DFT results

We ran DFT (r2SCAN) on LiNaPb2Cl6 [R3] and found that its volume per atom is 26.4 Å³ per atom.
We ran DFT (r2SCAN) on hexagonal RhSn [P63/mmc, hexagonal] and found that its volume per atom is 19.0 Å³ per atom. Measurements on RhSn (P213) find a volume of 16.92 Å³/atom (diffraction).
We ran DFT-PBEsol on monoclinic SnSiGe2C [Cm, monoclinic] and found that its volume per atom is 19.2 Å³ per atom.
When tetragonal LiInSe2 (lithium selenoindate) [I41/amd, tetragonal] is calculated with MS-B86bl, the volume per atom is 22.6 Å³ per atom.
When tetragonal WNi3Zn2 [P4/mmm, tetragonal] is calculated with DFT (r2SCAN), the volume per atom is 12.1 Å³ per atom.
We ran SOGGA on La2Au4Zn2AlGa [C222] and found that its volume per atom is 20.2 Å³ per atom.
When triclinic BaAu2SnSeS3 [P1, triclinic] is calculated with DFT-PBEsol, the volume per atom is 26.1 Å³ per atom.
When hexagonal RbLuO2 [P63/mmc, hexagonal] is calculated with r²SCAN+D3(BJ), the volume per atom is 16.0 Å³ per atom. When RbLuO2 (R-3m) is measured, the volume is 15.98 Å³/atom (diffraction).
When monoclinic ordered AlAs0.2P0.6Sb0.2 [Cm, monoclinic] is calculated with DFT-PBEsol, the volume per atom is 22.5 Å³ per atom.
We ran DFT (r2SCAN) on Ta4NbMo [P4/mmm] and found that its volume per atom is 17.6 Å³ per atom.
When cubic TiCoNiGa [F-43m, cubic] is calculated with DFT-PBEsol, the volume per atom is 12.1 Å³ per atom.
We ran WC on hexagonal LaB8 [P6/mmm, hexagonal] and found that its volume per atom is 15.1 Å³ per atom.